HSE06 with spin-orbit coupling gives Ge4P3H7 in R3 a calculated band gap of 3.9 eV.
r2SCAN meta-GGA predicts that Rb2RuBr6 in I4/mmm has a calculated band gap of 0.4 eV.
r2SCAN+U predicts that MgMnF3 in Pm-3m has a calculated band gap of 1.3 eV.
HSE06 hybrid DFT gives BaFeON in I2_12_12_1 a calculated band gap of 2.9 eV.
HSE06 hybrid DFT predicts that SeOBrCl in P-1 has a calculated band gap of 3.4 eV.
HSE06 with spin-orbit coupling predicts that Ba2TiPoO6 in Fm-3m has a calculated band gap of 2.6 eV.
HSE06 hybrid DFT predicts that defect chalcopyrite mercury indium selenide has a calculated band gap of 1.4 eV. In experiments on it, the band gap is 1.58 eV (experimental column of Table 2).
r2SCAN meta-GGA predicts that MgNi2H4 in I4/mmm has a calculated band gap of 0.0 eV.
r2SCAN+U gives MnReBr2Cl4 in C2 a calculated band gap of 1.9 eV.
HSE06 hybrid DFT predicts that LiCaC2N in P1 has a calculated band gap of 3.3 eV.
HSE06 hybrid DFT gives Ba3PN in Pm-3m a calculated band gap of 0.7 eV.
r2SCAN+rVV10 gives Hf8B3Te6 in R-3m a calculated band gap of 0.0 eV.
HSE06 hybrid DFT gives Sr3Mn2Sb2Te2 in R3m a calculated band gap of 1.1 eV.
HSE06 hybrid DFT predicts that K2Na2PdH4 in I4mm has a calculated band gap of 0.8 eV.
r2SCAN+rVV10 predicts that Ag2ReI2Cl4 in I4/mmm has a calculated band gap of 0.0 eV.
DFT (PBE) gives EuAuCl in Pnma a calculated band gap of 0.1 eV.
HSE06 hybrid DFT predicts that Sn2P2SeS5 in Pc has a calculated band gap of 2.7 eV.
HSE06 hybrid DFT gives 1T-platinum ditelluride a calculated band gap of 0.0 eV. As measured, PtTe2 (layered 1T, P-3m1) has a band gap of 0.5 eV (monolayer, scanning tunneling spectroscopy).
r2SCAN meta-GGA gives LaAlN2 in P2_1/c a calculated band gap of 2.9 eV.
HSE06 hybrid DFT predicts that Tl2O3 (thallium(III) oxide) in C2/m has a calculated band gap of 0.3 eV. When Tl2O3 (Ia-3) is measured, the band gap is 1.4 eV.
r2SCAN meta-GGA predicts that HfTaAs in Pnma has a calculated band gap of 0.0 eV.
r2SCANh gives Cs3TaS4 in Pnma a calculated band gap of 3.9 eV.
r2SCAN meta-GGA gives Sr2AgZn2P3 in P-3m1 a calculated band gap of 0.0 eV.
r2SCAN+U predicts that MnTiCl5 in C2/m has a calculated band gap of 2.0 eV.
HSE06 hybrid DFT gives Ba2SrY4O9 in R3 a calculated band gap of 5.2 eV.
r2SCAN meta-GGA gives Si7H10 in R3 a calculated band gap of 3.4 eV.
r2SCAN meta-GGA predicts that quadruple perovskite calcium copper ruthenate has a calculated band gap of 0.0 eV.
HSE06 hybrid DFT predicts that Cs2CdPdCl6 in I4/mmm has a calculated band gap of 1.8 eV.
HSE06 hybrid DFT predicts that Ba2SrWO6 in P2_1/c has a calculated band gap of 4.4 eV.
HSE06 hybrid DFT gives BeH2P2O5 in I2_13 a calculated band gap of 8.4 eV.
DD-RSH-CAM predicts that NaBeN in P6_3/mmc has a calculated band gap of 3.3 eV.
HSE06 hybrid DFT predicts that La2HfSeS4 in Pmc2_1 has a calculated band gap of 0.7 eV.